[SG4] MoZrHf (100) (I4mm), 5.0 Å film: work function φ = 3.39 eV
[PET-OMat-S (machine-learned potential)] Cu3AgNi (11-20) (R3m), 7.8 Å film: surface energy γ = 1.36 J m⁻²
[WC] 3R-AlAgO2: calculated bandgap = 1.44 eV; vs observed: band gap 3.2 eV (3-layer polytype, powder, diffuse reflectance)
[r²SCAN] PbO (P212121): calculated widest DOS gap near the Fermi level EF = 2.297 eV, calculated gap between the highest occupied and lowest unoccupied levels = 2.297 eV; vs observed: PbO (tetragonal alpha-PbO, P4/nmm): band gap 1.9 eV (optical measurement)